## SrRu2Se6 (P-31m)
LAK results
volume: 23.8 Å³/atom

## β-SnS (Cmcm), +1% biaxial strain in the (010) plane
GGA-PBEsol results
remark: doubtful: the gap is so narrow that the bands may be inverted
hole mass (harmonic mean over directions): 0.092 m_e
measured: unstrained SnS (orthorhombic, Pnma): hole mass = 0.95 m_e (density-of-states)

## GaNTi2 MAX phase, uniaxial strain ∥ [1-100]: +0.8%
r2SCAN+SOC results
density of states within about 0.2 eV of the Fermi level: 0.405 states/eV per atom

## hexagonal AsC2SbSc4 (P-6m2), -0.5% (11-20) biaxial strain
r²SCAN results
lattice constant a: 3.420 Å
lattice constant c: 13.52 Å
density: 4.832 g/cm³
mean distance to the nearest neighbour: 2.461 Å
shortest distance from As to its first shell of neighbours: 2.777 Å
longest distance from As to its first shell of neighbours: 2.789 Å

## trigonal CoIr (P3m1)
GGA-PBEsol results
density: 16.67 g/cm³
mean distance to the nearest neighbour: 2.495 Å
lattice constant a: 2.641 Å
lattice constant c: 8.282 Å
mean distance from the Ir site to its 12 nearest neighbours: 2.646 Å

## tetragonal HgPbSe2 (I-42d)
evGW0@r2SCAN results
theoretical smallest direct gap: 1.963 eV

## orthorhombic Ag3Mo4 (Fmmm)
r²SCAN results
formation energy: 0.48 eV/atom

## AgCd2AlSe4 (Cm), -3% uniaxial strain along [100]
N12 results
theoretical smallest direct gap: 0.372 eV

## tetragonal AuPSr (I-4m2)
AM05 results
formation energy: -0.83 eV/atom

## hexagonal AuSn (P6/mmm)
LDA results
remark: doubtful: it relaxed to a cell whose proportions differ from the given one's by over 8%
volume: 23.0 Å³/atom
measured: AuSn (P63/mmc): volume = 22.35 Å³/atom (diffraction)

## triclinic C54H58Si2 (P-1)
LDA results
mean electron effective mass: 1.59 m_e

## 3R-copper indium oxide, uniaxial strain ∥ [1-100]: -1%
SevenNet-l3i5+D3(BJ) (machine-learned potential) results
remark: without LO-TO splitting
highest zone-center phonon frequency: 637 cm-1
measured: unstrained CuInO2 (3-layer polytype, R-3m): highest zone-centre phonon = 678 cm⁻¹ (powder, Raman)

## Mn4NiC2As (P-6m2), +1.6% biaxial strain in the (11-20) plane
HSE results
theoretical band gap: 0.00 eV

## triclinic C7H6N4Se3 (P-1)
rVV10 results
bulk modulus: 12 GPa

## VCu7 (Fm-3m)
r²SCAN results
net magnetic moment: 0.38 μB/atom

## tetragonal AsLiMn (P4/nmm)
HSE results
remark: not the ground state; doubtful: the result may owe much to the strain of another method's geometry
largest spin moment on one atom: 3.840 μB
measured: AsLiMn (tetragonal, antiferromagnetic, P4/nmm): ordered moment = 3.72 μB (for Mn, 1.6 K, neutron powder diffraction)